Relaxed structures from a DFT study of Bi on Sb's site in Sb2S3 (Pnma)

They can include metastable forms and reference structures, such as a clean host or a free molecule. Learned potentials proposed many of the starting structures, and made any amorphous part.

A periodic cell (BiS72Sb47, charge +2), relaxed in r2SCAN+rVV10:
120
Lattice="0 11.4668 -11.2231 0 -11.4668 -11.2231 -11.522 0 -11.2231" pbc="T T T"
S -11.506 -0.479 -29.815
Bi -11.365 2.721 -29.593
Sb -9.586 -1.179 -28.033
Sb -11.52 -4.525 -27.31
S -7.566 1.428 -27.017
S -11.439 1.459 -27.014
S -11.52 -2.256 -26.322
S -7.687 -2.29 -26.316
Sb -9.528 2.576 -25.834
S -9.621 -5.21 -25.559
S -9.589 6.238 -25.551
S -9.559 0.517 -24.29
S -5.697 0.534 -24.224
Sb -9.62 -3.226 -23.976
Sb -5.777 -3.228 -24.022
S -7.657 3.414 -23.464
S -11.485 -8.016 -23.416
S -7.662 7.187 -22.767
S -7.706 -4.337 -22.736
S -11.515 7.197 -22.745
Sb -7.741 1.112 -22.554
Sb -11.496 -10.313 -22.534
Sb -3.838 1.15 -22.473
Sb -5.879 4.569 -21.766
Sb -9.467 -7.035 -21.74
Sb -9.624 4.566 -21.713
S -9.609 -1.446 -21.394
S -5.768 -1.449 -21.406
S -1.929 -1.412 -21.416
S -9.58 10.054 -21.417
S -9.652 2.262 -20.8
S -5.78 2.327 -20.658
S -9.577 -9.214 -20.603
S -1.943 2.284 -20.615
Sb -11.515 8.978 -20.173
Sb -7.678 -2.535 -20.116
Sb -3.839 -2.506 -20.125
Sb -7.672 8.955 -20.135
S -7.765 5.199 -19.983
S -3.983 5.249 -19.979
S -7.544 -6.298 -19.929
S -3.761 -6.27 -19.934
Sb -4.004 3.12 -18.68
S -7.686 -0.507 -18.612
S -3.851 -0.481 -18.603
S -7.662 10.96 -18.6
Sb -7.522 -8.338 -18.371
Sb -7.786 3.156 -18.436
S -9.605 8.049 -17.851
S -9.593 -3.441 -17.84
S -5.755 -3.411 -17.841
S -1.912 -3.378 -17.843
S -5.756 8.025 -17.839
S -1.762 4.479 -17.606
S -9.436 -7.284 -17.193
S -9.671 4.316 -17.175
S -5.866 4.252 -17.243
S -5.652 -7.159 -17.116
S -1.89 -7.142 -17.149
Sb -9.588 -1.177 -16.859
Sb -5.758 -1.143 -16.86
Sb -5.776 10.295 -16.857
Sb -1.928 -1.145 -16.806
Sb -11.504 -4.554 -16.055
Sb -7.658 -4.543 -16.08
Sb -3.817 -4.518 -16.073
Sb -7.699 6.916 -16.088
Sb -3.855 6.922 -16.085
S -7.748 1.46 -15.861
S -3.78 -10.002 -15.783
S -3.869 1.605 -15.822
S -11.517 -2.296 -15.073
S -7.672 -2.29 -15.08
S -3.825 -2.249 -15.09
S -3.849 9.159 -15.062
Sb -5.815 2.653 -14.717
Sb -9.643 2.578 -14.564
Sb -5.701 -8.903 -14.53
Sb -1.892 -8.876 -14.517
S -5.732 -5.194 -14.329
S -1.911 -5.2 -14.33
Sb -1.966 2.608 -14.321
S -5.779 6.238 -14.345
S -1.911 6.218 -14.332
S -1.909 0.483 -13.101
S -5.856 0.63 -13.071
S -1.909 -10.917 -12.993
S -9.592 0.541 -13.024
Sb -9.597 -3.197 -12.822
Sb -5.749 -3.182 -12.802
Sb -1.905 -3.216 -12.76
Sb -1.927 8.252 -12.823
S -3.786 3.411 -12.387
S -0.015 3.399 -12.334
S -3.794 -7.996 -12.155
S -7.775 3.526 -12.127
S -3.831 -4.292 -11.517
S -0.007 -4.334 -11.496
S -3.847 7.173 -11.54
Sb -7.621 1.132 -11.303
Sb -0.015 1.145 -11.285
Sb -3.852 1.179 -11.294
Sb -1.883 4.545 -10.552
Sb -2.052 -6.907 -10.354
Sb -5.669 4.629 -10.365
S -5.755 -1.411 -10.188
S -1.907 -1.422 -10.179
S -5.659 2.275 -9.587
S -1.922 2.255 -9.6
Sb -3.831 -2.498 -8.904
Sb -0.006 -2.526 -8.892
S -0.021 5.188 -8.767
S -0.67 -6.233 -8.008
S -3.835 -0.493 -7.373
S -0.003 -0.51 -7.371
Sb -0.02 3.187 -7.203
Sb -3.776 3.178 -7.137
S -1.934 -3.416 -6.605
Sb -1.926 -1.162 -5.622
S -0.014 1.455 -4.562

A periodic cell (BiS72Sb47, charge -2), relaxed in r2SCAN+rVV10:
120
Lattice="0 11.4668 -11.2231 0 -11.4668 -11.2231 -11.522 0 -11.2231" pbc="T T T"
S -11.453 -0.453 -29.945
Bi -11.504 3 -29.643
Sb -9.648 -1.169 -28.14
S -7.628 1.432 -26.997
S -11.496 1.454 -27.009
S -7.716 -2.275 -26.369
Sb -9.571 2.574 -25.765
S -9.714 -5.173 -25.564
S -9.523 6.279 -25.569
S -9.59 0.536 -24.25
S -5.742 0.55 -24.221
Sb -5.771 -3.201 -24.082
Sb -9.649 -3.184 -23.865
S -7.678 3.456 -23.456
S -7.666 -4.317 -22.795
S -11.339 -4.37 -22.585
S -7.854 7.093 -22.614
Sb -3.88 1.143 -22.492
Sb -11.485 1.173 -22.521
Sb -7.704 1.198 -22.43
Sb -9.7 -6.82 -21.66
Sb -5.739 4.54 -21.674
Sb -9.545 4.616 -21.73
S -5.814 -1.463 -21.462
S -1.905 -1.458 -21.469
S -9.681 -1.43 -21.483
S -9.557 10.025 -21.475
S -9.623 2.286 -20.752
S -9.619 -9.15 -20.664
S -5.805 2.267 -20.705
S -1.921 2.291 -20.627
Sb -11.487 -2.668 -20.28
Sb -7.748 8.808 -20.247
Sb -7.675 -2.552 -20.12
Sb -3.862 -2.521 -20.147
S -3.838 -6.253 -19.983
S -7.638 -6.237 -19.934
S -7.728 5.181 -19.926
S -3.889 5.163 -19.866
S -3.86 -0.438 -18.762
S -7.802 -0.467 -18.739
S -7.651 10.902 -18.683
Sb -7.637 -8.27 -18.421
Sb -7.752 3.16 -18.4
Sb -3.906 3.136 -18.331
S -5.839 -3.335 -18.076
S -1.891 -3.336 -18.054
S -9.605 -3.46 -17.886
S -9.638 8.031 -17.882
S -5.761 7.995 -17.871
S -5.711 -7.183 -17.159
S -1.928 -7.185 -17.182
S -9.658 4.287 -17.159
S -9.496 -7.207 -17.132
S -2.015 4.221 -17.113
S -5.852 4.269 -17.135
Sb -5.778 -1.12 -16.978
Sb -1.972 -1.125 -16.96
Sb -9.593 -1.181 -16.941
Sb -5.839 10.275 -16.916
Sb -11.451 -4.579 -16.08
Sb -7.779 6.912 -16.061
Sb -3.841 6.894 -16.094
Sb -3.858 -4.599 -16.042
Sb -7.607 -4.51 -16.02
Sb -0.106 -4.493 -16.019
S -3.828 -10.032 -15.798
S -7.753 1.44 -15.774
S -3.9 1.436 -15.769
S -3.877 -2.181 -15.417
S -11.517 -2.306 -15.151
S -7.637 -2.193 -15.201
S -0.082 -2.178 -15.197
S -3.856 9.13 -15.087
Sb -5.733 -8.902 -14.554
Sb -1.933 -8.901 -14.565
Sb -5.812 2.548 -14.505
Sb -9.643 2.553 -14.519
Sb -1.947 2.559 -14.517
S -5.822 6.231 -14.356
S -1.893 6.224 -14.356
S -5.66 -5.062 -14.327
S -2.057 -5.047 -14.336
S -1.929 -10.897 -12.989
S -9.652 0.546 -12.984
S -5.813 0.501 -13.005
S -1.93 0.488 -13.043
Sb -1.93 8.264 -12.866
Sb -9.555 -3.199 -12.659
Sb -5.353 -2.872 -12.518
Sb -2.368 -2.841 -12.522
S -7.714 3.44 -12.257
S -3.849 3.403 -12.315
S -0.016 3.429 -12.311
S -3.839 -8.015 -12.159
S -0.031 -7.98 -12.165
S -3.852 7.169 -11.606
S -0.029 7.153 -11.578
S -3.846 -4.465 -11.339
Sb -3.832 1.15 -11.299
Sb -7.708 1.187 -11.254
Sb -0.02 -10.265 -11.204
Sb -5.807 4.57 -10.486
Sb -1.908 4.555 -10.514
Sb -1.938 -6.898 -10.381
S -5.71 -1.51 -10.18
S -2.003 -1.501 -10.19
S -5.749 2.296 -9.531
S -1.928 2.291 -9.534
Sb -0.046 8.935 -8.91
Sb -3.858 -2.625 -8.753
S -0.002 -6.242 -8.662
S -0.03 5.22 -8.749
S -0.063 -0.571 -7.466
S -3.847 -0.529 -7.412
Sb -3.834 3.196 -7.243
Sb -0.027 3.196 -7.24
S -1.944 -3.49 -6.644
Sb -1.862 -1.204 -5.696
S -0.042 1.435 -4.57

A periodic cell (BiS36Sb23, charge -2), relaxed in r2SCAN+rVV10 with forces of up to 0.14 eV/Å left:
60
Lattice="0 0 -11.2231 0 -11.4668 0 -11.522 0 0" pbc="T T T"
Sb -9.553 -6.831 -10.458
Sb -5.791 -6.911 -10.378
Sb -1.834 -6.934 -10.366
S -9.598 -1.412 -10.189
S -5.745 -1.431 -10.165
S -1.92 -1.416 -10.174
S -9.613 -9.216 -9.784
S -5.766 -9.26 -9.644
S -1.895 -9.248 -9.57
Sb 0 -2.549 -8.966
Sb -7.679 -2.553 -8.935
Sb -3.833 -2.56 -8.921
S -7.716 -6.357 -8.778
S -11.424 -6.325 -8.764
S -3.852 -6.259 -8.734
S -3.814 -0.566 -7.37
S -11.504 -0.543 -7.393
S -7.652 -0.548 -7.39
Bi -11.108 -8.718 -7.034
Sb -3.836 -8.219 -6.955
Sb -8.053 -8.746 -6.828
S -5.745 -3.471 -6.634
S -1.868 -3.465 -6.645
S -9.575 -3.433 -6.629
S -1.956 -7.109 -5.871
S -9.5 -7.017 -5.785
S -5.576 -7.026 -5.73
Sb -9.563 -1.136 -5.689
Sb -5.667 -1.232 -5.573
Sb -1.939 -1.23 -5.585
Sb -3.901 -4.771 -4.922
Sb -7.729 -4.556 -4.884
Sb -0.052 -4.565 -4.887
S -3.856 -10.027 -4.655
S -11.5 -10.023 -4.611
S -7.741 -10.004 -4.578
S -11.517 -2.301 -3.889
S -7.65 -2.282 -3.87
S -3.818 -2.321 -3.916
Sb -1.959 -8.88 -3.345
Sb -5.689 -8.834 -3.303
Sb -9.63 -8.857 -3.171
S -5.74 -5.189 -3.098
S -1.897 -5.203 -3.109
S -9.583 -5.148 -3.093
S -9.617 -10.991 -1.895
S -5.74 -10.976 -1.922
S -1.926 -10.993 -1.939
Sb -1.893 -3.161 -1.625
Sb -9.547 -3.117 -1.617
Sb -5.686 -3.141 -1.633
S -7.658 -8.071 -1.199
S -3.825 -8.064 -1.174
S -0.057 -8.067 -1.196
S -7.616 -4.211 -0.357
S -3.784 -4.26 -0.336
S -11.478 -4.218 -0.348
Sb -7.649 -10.296 -0.117
Sb -3.85 -10.292 -0.142
Sb -0.027 -10.309 -0.148

A periodic cell (BiS72Sb47, charge -2), relaxed in r2SCAN+rVV10:
120
Lattice="0 11.4668 -11.2231 0 -11.4668 -11.2231 -11.522 0 -11.2231" pbc="T T T"
Bi -11.112 2.717 -29.373
Sb -9.62 -1.141 -28.095
S -11.499 1.454 -26.941
S -7.748 1.459 -26.947
S -7.697 -2.296 -26.306
S -9.63 -5.211 -25.558
Sb -9.639 2.618 -25.546
S -9.626 6.294 -25.481
S -5.819 0.54 -24.253
S -9.614 0.515 -24.21
Sb -9.628 -3.179 -24.057
Sb -5.789 -3.18 -24.052
S -7.717 3.462 -23.464
S -7.709 -4.261 -22.78
S -7.692 7.232 -22.739
Sb -11.509 -10.329 -22.534
Sb -7.644 1.19 -22.478
Sb -3.827 1.162 -22.522
Sb -9.621 4.574 -21.691
Sb -5.685 4.559 -21.669
Sb -9.61 -6.828 -21.602
S -9.622 -1.441 -21.395
S -5.796 -1.443 -21.379
S -1.96 -1.425 -21.365
S -9.613 10.043 -21.378
S -9.648 -9.238 -20.946
S -1.876 2.212 -20.756
S -9.619 2.332 -20.692
S -5.763 2.287 -20.741
Sb -7.708 -2.564 -20.152
Sb -3.867 -2.541 -20.103
Sb -7.695 8.927 -20.119
S -7.668 5.231 -19.96
S -11.441 -6.357 -19.905
S -7.788 -6.385 -19.922
S -3.959 -6.284 -19.923
S -3.776 5.184 -19.925
S -7.716 -0.548 -18.601
S -3.886 -0.528 -18.58
S -0.021 -0.487 -18.586
S -7.69 10.953 -18.587
Sb -7.698 3.205 -18.446
Sb -3.816 3.203 -18.244
Sb -8.08 -8.753 -17.99
S -1.935 -3.414 -17.859
S -9.618 -3.452 -17.787
S -5.803 -3.451 -17.806
S -5.775 8.025 -17.844
S -9.629 8.055 -17.849
S -1.896 -7.149 -17.162
S -9.621 4.307 -17.198
S -5.815 4.325 -17.162
S -2.106 4.335 -16.957
S -5.543 -7.067 -16.879
S -9.53 -7.038 -16.922
Sb -9.609 -1.156 -16.842
Sb -5.799 -1.178 -16.811
Sb -2.007 -1.185 -16.8
Sb -5.725 10.276 -16.824
Sb -7.761 -4.557 -16.055
Sb -3.96 -4.616 -16.059
Sb -0.064 -4.555 -16.081
Sb -3.835 6.849 -16.078
Sb -7.705 6.909 -16.074
S -3.911 -10.045 -15.814
S -3.841 1.433 -15.804
S -7.681 1.462 -15.827
S -7.714 -2.274 -15.064
S -3.869 -2.26 -15.082
S -0.035 -2.295 -15.085
S -3.856 9.161 -15.084
Sb -5.695 -8.815 -14.567
Sb -2.013 2.637 -14.573
Sb -1.907 -8.935 -14.469
Sb -9.624 2.52 -14.509
Sb -5.816 2.547 -14.481
S -5.782 -5.173 -14.273
S -1.934 -5.223 -14.311
S -5.796 6.243 -14.318
S -1.95 6.283 -14.284
S -2.011 -11.007 -13.083
S -9.617 0.457 -13.104
S -5.731 0.477 -13.072
S -1.9 0.535 -13.039
Sb -1.941 -3.182 -12.832
Sb -9.63 -3.137 -12.767
Sb -5.767 -3.139 -12.769
Sb -1.969 8.32 -12.778
S -0.072 -8.118 -12.402
S -7.676 3.366 -12.377
S -3.85 -8.036 -12.264
S -3.863 3.429 -12.283
S -0.01 3.458 -12.248
S -3.854 -4.255 -11.521
S -0.018 -4.256 -11.549
S -3.872 7.199 -11.532
S -0.036 7.229 -11.511
Sb -7.7 1.145 -11.309
Sb -3.905 1.183 -11.275
Sb -0.096 1.181 -11.276
Sb -1.81 -6.939 -10.355
Sb -5.918 4.542 -10.368
Sb -2.052 4.555 -10.445
S -1.92 -1.436 -10.157
S -5.758 -1.434 -10.14
S -5.823 2.209 -9.576
S -1.963 2.28 -9.522
Sb -0.01 -2.567 -8.939
Sb -3.843 -2.549 -8.898
Sb -0.026 8.947 -8.897
S -0.064 5.222 -8.739
S -0.012 -0.56 -7.374
S -3.838 -0.54 -7.359
Sb -0.01 3.199 -7.223
Sb -3.906 3.213 -6.992
S -1.922 -3.466 -6.58
Sb -1.912 -1.188 -5.597
Sb -0.039 -4.565 -4.822
S -0.04 1.458 -4.601
S -0.021 -2.292 -3.845

A periodic cell (BiS36Sb23, charge -2), relaxed in r2SCAN+rVV10 with forces of up to 0.13 eV/Å left:
60
Lattice="0 0 -11.2231 0 -11.4668 0 -11.522 0 0" pbc="T T T"
Sb -5.713 -6.928 -10.372
Sb -1.794 -6.889 -10.373
Sb -9.603 -6.802 -10.319
S -9.649 -1.465 -10.19
S -5.801 -1.473 -10.168
S -1.969 -1.446 -10.191
S -9.584 -9.177 -9.63
S -5.785 -9.231 -9.536
S -1.891 -9.213 -9.533
Sb -0.04 -2.657 -9.053
Sb -7.72 -2.611 -8.911
Sb -3.882 -2.582 -8.94
S -11.481 -6.271 -8.726
S -7.689 -6.307 -8.658
S -3.832 -6.261 -8.692
S -3.865 -0.577 -7.398
S -0.074 -0.604 -7.437
S -7.706 -0.534 -7.449
Sb -3.807 -8.243 -6.972
Bi -10.949 -9.103 -6.93
Sb -7.784 -8.416 -6.905
S -5.8 -3.459 -6.663
S -1.933 -3.496 -6.621
S -9.624 -3.401 -6.649
S -9.532 -7.093 -5.832
S -5.723 -7.144 -5.821
Sb -9.642 -1.014 -5.788
S -2.096 -7.09 -5.717
Sb -5.779 -1.224 -5.624
Sb -2.013 -1.234 -5.598
Sb -3.801 -4.712 -4.883
Sb -11.51 -4.524 -4.918
Sb -7.702 -4.536 -4.889
S -3.853 -10.068 -4.594
S -7.704 -9.979 -4.561
S -0.048 -10.05 -4.493
S -7.679 -2.271 -3.892
S -3.875 -2.315 -3.913
S -0.029 -2.28 -3.894
Sb -2.022 -8.831 -3.362
Sb -9.569 -8.875 -3.152
Sb -5.74 -8.91 -3.223
S -5.782 -5.223 -3.111
S -1.918 -5.163 -3.117
S -9.602 -5.146 -3.106
S -9.602 -10.976 -1.827
S -5.738 -10.995 -1.823
S -1.939 -10.924 -1.821
Sb -1.951 -3.1 -1.651
Sb -5.754 -3.188 -1.632
Sb -9.572 -3.117 -1.622
S -7.655 -8.091 -1.166
S -0.016 -8.005 -1.086
S -3.877 -8.031 -1.024
S -3.825 -4.268 -0.355
S -0.016 -4.203 -0.379
S -7.676 -4.256 -0.348
Sb -7.614 -10.298 -0.062
Sb -0.01 -10.257 -0.073
Sb -3.769 -10.268 -0.015

A periodic cell (BiS36Sb23, charge +2), relaxed in HSE06:
60
Lattice="0 0 -11.2231 0 -11.4668 0 -11.522 0 0" pbc="T T T"
Sb -9.455 -7.059 -10.52
Sb -2.002 -6.955 -10.453
Sb -5.779 -6.857 -10.465
S -9.601 -1.424 -10.172
S -5.787 -1.427 -10.17
S -1.941 -1.406 -10.172
S -1.922 -9.203 -9.48
S -5.687 -9.142 -9.504
S -9.639 -9.24 -9.443
Sb -7.692 -2.492 -8.88
Sb -3.851 -2.449 -8.874
Sb -0.019 -2.441 -8.904
S -7.632 -6.341 -8.753
S -3.907 -6.246 -8.799
S -0.646 -6.266 -8.102
Sb -3.911 -8.332 -7.446
S -7.688 -0.533 -7.339
S -3.858 -0.489 -7.333
S -0.001 -0.489 -7.319
Sb -7.602 -8.354 -7.18
Bi -11.362 -8.72 -7.141
S -9.602 -3.41 -6.605
S -5.756 -3.41 -6.599
S -1.921 -3.364 -6.604
S -1.74 -6.945 -6.455
S -9.482 -7.31 -5.964
S -5.716 -7.22 -6.005
Sb -9.585 -1.202 -5.573
Sb -5.79 -1.172 -5.615
Sb -1.953 -1.166 -5.568
Sb -7.675 -4.53 -4.874
Sb -3.839 -4.5 -4.864
Sb -11.502 -4.517 -4.844
S -7.645 -10.034 -4.577
S -11.512 -9.973 -4.529
S -3.811 -9.879 -4.543
S -7.686 -2.3 -3.878
S -3.839 -2.282 -3.858
S -0.004 -2.285 -3.859
Sb -5.753 -8.828 -3.461
Sb -9.575 -8.9 -3.356
S -5.75 -5.186 -3.153
Sb -1.92 -8.885 -3.083
S -9.599 -5.201 -3.138
S -1.907 -5.216 -3.142
S -1.919 -10.955 -1.783
S -9.563 -10.94 -1.804
S -5.795 -10.788 -1.769
Sb -9.601 -3.26 -1.553
Sb -5.75 -3.257 -1.565
Sb -1.897 -3.272 -1.566
S -11.501 -8.096 -1.04
S -3.755 -8.038 -0.998
S -7.785 -8.006 -0.888
S -11.507 -4.315 -0.28
S -7.67 -4.337 -0.305
S -3.825 -4.321 -0.31
Sb -7.704 -10.398 -0.107
Sb -11.515 -10.343 -0.076
Sb -3.872 -10.305 -0.006

A periodic cell (BiS36Sb23), relaxed in HSE06:
60
Lattice="0 0 -11.2231 0 -11.4668 0 -11.522 0 0" pbc="T T T"
Sb -9.613 -6.909 -10.463
Sb -5.757 -6.929 -10.492
Sb -1.899 -6.905 -10.465
S -5.784 -1.451 -10.151
S -9.621 -1.44 -10.155
S -1.946 -1.441 -10.158
S -9.615 -9.151 -9.477
S -5.764 -9.171 -9.522
S -1.912 -9.154 -9.491
Sb -7.702 -2.52 -8.9
Sb -3.86 -2.519 -8.901
Sb -0.021 -2.509 -8.916
S -3.849 -6.276 -8.753
S -0.003 -6.248 -8.764
S -7.668 -6.273 -8.748
S -7.693 -0.554 -7.357
S -3.851 -0.553 -7.357
S -0.014 -0.546 -7.353
Bi -11.508 -8.366 -7.207
Sb -7.643 -8.228 -7.182
Sb -3.852 -8.227 -7.176
S -9.605 -3.428 -6.607
S -5.762 -3.431 -6.606
S -1.921 -3.43 -6.605
S -9.516 -7.188 -5.916
S -5.743 -7.154 -5.922
S -1.979 -7.187 -5.91
Sb -9.602 -1.194 -5.617
Sb -5.772 -1.191 -5.627
Sb -1.94 -1.195 -5.618
Sb -11.519 -4.55 -4.865
Sb -7.679 -4.542 -4.864
Sb -3.833 -4.54 -4.864
S -0.025 -10.015 -4.557
S -7.693 -10.035 -4.541
S -3.874 -10.035 -4.537
S -7.686 -2.299 -3.885
S -3.847 -2.299 -3.881
S -0.004 -2.31 -3.886
Sb -9.607 -8.951 -3.294
Sb -5.784 -8.96 -3.283
Sb -1.958 -8.946 -3.3
S -9.599 -5.175 -3.129
S -5.757 -5.177 -3.129
S -1.912 -5.175 -3.128
S -9.613 -10.932 -1.763
S -1.923 -10.928 -1.761
S -5.772 -10.943 -1.747
Sb -9.583 -3.207 -1.588
Sb -5.747 -3.214 -1.586
Sb -1.911 -3.204 -1.59
S -7.697 -8.054 -1.015
S -3.839 -8.053 -1.013
S -0.001 -8.035 -1.008
S -11.506 -4.266 -0.334
S -7.666 -4.281 -0.334
S -3.823 -4.28 -0.335
Sb -7.68 -10.287 -0.029
Sb -3.855 -10.284 -0.022
Sb -0.013 -10.277 -0.036

A periodic cell (BiS36Sb23, charge -2), relaxed in HSE06:
60
Lattice="0 0 -11.2231 0 -11.4668 0 -11.522 0 0" pbc="T T T"
Sb -11.442 -10.254 -11.221
Sb -7.672 -10.267 -11.195
Sb -5.765 -6.958 -10.484
Sb -9.625 -6.759 -10.472
Sb -1.9 -6.947 -10.429
S -9.624 -1.429 -10.286
S -5.759 -1.513 -10.191
S -1.97 -1.534 -10.222
S -9.599 -9.158 -9.504
S -5.766 -9.212 -9.529
S -1.894 -9.192 -9.447
Sb -11.47 -2.637 -9.071
Sb -7.714 -2.574 -8.952
Sb -3.886 -2.58 -8.79
S -11.499 -6.303 -8.719
S -7.653 -6.281 -8.718
S -3.853 -6.343 -8.714
S -11.478 -0.553 -7.507
S -7.766 -0.53 -7.52
S -3.847 -0.49 -7.497
Bi -11.465 -8.474 -7.243
Sb -7.634 -8.26 -7.182
Sb -3.839 -8.307 -7.16
S -5.846 -3.368 -6.811
S -1.879 -3.393 -6.766
S -9.581 -3.464 -6.612
S -1.95 -7.281 -5.933
S -9.497 -7.242 -5.917
S -5.73 -7.207 -5.909
Sb -5.783 -1.166 -5.752
Sb -1.891 -1.173 -5.758
Sb -9.63 -1.186 -5.738
Sb -3.834 -4.564 -4.875
Sb -7.727 -4.461 -4.791
Sb -0.072 -4.491 -4.787
S -3.871 -10.052 -4.536
S -7.688 -10.044 -4.506
S -0.008 -10.031 -4.536
S -3.876 -2.197 -4.208
S -7.636 -2.196 -3.953
S -0.055 -2.196 -3.998
Sb -5.776 -8.956 -3.277
Sb -1.954 -8.953 -3.31
Sb -9.601 -8.931 -3.281
S -2.042 -5.023 -3.162
S -9.638 -5.154 -3.144
S -5.619 -5.048 -3.127
S -5.742 -10.958 -1.751
S -9.605 -10.912 -1.751
S -1.91 -10.94 -1.771
Sb -9.547 -3.265 -1.354
Sb -5.368 -3.061 -1.442
Sb -2.352 -2.935 -1.323
S -7.661 -8.063 -1.022
S -3.811 -8.085 -0.984
S -11.518 -8.016 -1
S -7.705 -4.395 -0.267
Sb -3.831 -10.365 -0.085
S -3.847 -4.497 -0.113
S -11.275 -4.404 -0.08

A periodic cell (BiS36Sb23, charge +2), relaxed in DD-RSH-CAM:
60
Lattice="0 0 -11.2231 0 -11.4668 0 -11.522 0 0" pbc="T T T"
Sb -9.457 -7.058 -10.519
Sb -2 -6.951 -10.453
Sb -5.78 -6.857 -10.467
S -9.602 -1.423 -10.176
S -5.788 -1.427 -10.174
S -1.942 -1.405 -10.176
S -1.923 -9.204 -9.479
S -5.689 -9.146 -9.502
S -9.636 -9.245 -9.444
Sb -7.693 -2.496 -8.881
Sb -3.852 -2.452 -8.875
Sb -0.02 -2.446 -8.907
S -7.634 -6.337 -8.752
S -3.908 -6.243 -8.799
S -0.647 -6.261 -8.101
Sb -3.906 -8.333 -7.445
S -7.689 -0.532 -7.34
S -3.859 -0.488 -7.334
S -0.002 -0.49 -7.32
Sb -7.602 -8.356 -7.178
Bi -11.365 -8.722 -7.139
S -9.602 -3.412 -6.605
S -5.756 -3.413 -6.6
S -1.921 -3.366 -6.605
S -1.737 -6.938 -6.456
S -9.482 -7.306 -5.96
S -5.715 -7.217 -6.002
Sb -9.586 -1.2 -5.572
Sb -5.79 -1.17 -5.613
Sb -1.953 -1.163 -5.567
Sb -7.675 -4.533 -4.875
Sb -3.839 -4.502 -4.865
Sb -11.502 -4.518 -4.845
S -7.646 -10.037 -4.581
S -11.514 -9.978 -4.529
S -3.808 -9.881 -4.547
S -7.686 -2.298 -3.877
S -3.84 -2.28 -3.857
S -0.004 -2.283 -3.858
Sb -5.752 -8.825 -3.466
Sb -9.576 -8.898 -3.358
S -5.75 -5.188 -3.152
Sb -1.92 -8.884 -3.08
S -9.598 -5.203 -3.136
S -1.907 -5.217 -3.141
S -1.919 -10.958 -1.783
S -9.563 -10.943 -1.805
S -5.795 -10.79 -1.772
Sb -9.6 -3.256 -1.551
Sb -5.749 -3.253 -1.564
Sb -1.896 -3.269 -1.564
S -11.501 -8.094 -1.042
S -3.756 -8.036 -1
S -7.784 -8.003 -0.891
S -11.506 -4.317 -0.277
S -7.669 -4.338 -0.3
S -3.824 -4.322 -0.306
Sb -7.704 -10.398 -0.105
Sb -11.514 -10.345 -0.075
Sb -3.873 -10.307 -0.005

A periodic cell (BiS36Sb23), relaxed in DD-RSH-CAM:
60
Lattice="0 0 -11.2231 0 -11.4668 0 -11.522 0 0" pbc="T T T"
Sb -9.612 -6.907 -10.462
Sb -5.755 -6.925 -10.483
Sb -1.903 -6.903 -10.468
S -9.621 -1.441 -10.16
S -5.785 -1.45 -10.155
S -1.949 -1.44 -10.161
S -9.615 -9.154 -9.485
S -5.765 -9.17 -9.523
S -1.912 -9.157 -9.501
Sb -7.705 -2.525 -8.897
Sb -3.86 -2.523 -8.897
Sb -0.02 -2.509 -8.912
S -0.006 -6.241 -8.762
S -7.672 -6.26 -8.744
S -3.842 -6.261 -8.747
S -7.693 -0.547 -7.36
S -3.852 -0.547 -7.36
S -0.014 -0.531 -7.358
Bi -11.507 -8.361 -7.2
Sb -7.65 -8.232 -7.188
Sb -3.851 -8.228 -7.177
S -9.605 -3.432 -6.602
S -5.761 -3.434 -6.6
S -1.92 -3.432 -6.6
S -9.516 -7.183 -5.907
S -5.744 -7.156 -5.921
S -1.978 -7.181 -5.9
Sb -9.606 -1.192 -5.623
Sb -5.772 -1.188 -5.629
Sb -1.936 -1.189 -5.624
Sb -11.518 -4.551 -4.856
Sb -7.68 -4.546 -4.861
Sb -3.834 -4.548 -4.861
S -0.027 -10.019 -4.555
S -7.694 -10.037 -4.547
S -3.875 -10.039 -4.541
S -7.687 -2.297 -3.889
S -3.845 -2.3 -3.885
S -0.005 -2.305 -3.89
Sb -9.607 -8.951 -3.292
Sb -5.785 -8.963 -3.281
Sb -1.959 -8.942 -3.3
S -9.598 -5.186 -3.124
S -5.757 -5.187 -3.124
S -1.911 -5.183 -3.124
S -5.77 -10.954 -1.75
S -9.61 -10.945 -1.767
S -1.926 -10.938 -1.764
Sb -9.585 -3.203 -1.593
Sb -5.746 -3.212 -1.588
Sb -1.905 -3.199 -1.594
S -7.694 -8.05 -1.01
S -3.841 -8.048 -1.012
S 0 -8.032 -1.009
S -11.504 -4.268 -0.327
S -7.667 -4.283 -0.332
S -3.819 -4.281 -0.334
Sb -7.68 -10.291 -0.037
Sb -3.852 -10.283 -0.028
Sb -0.014 -10.278 -0.043
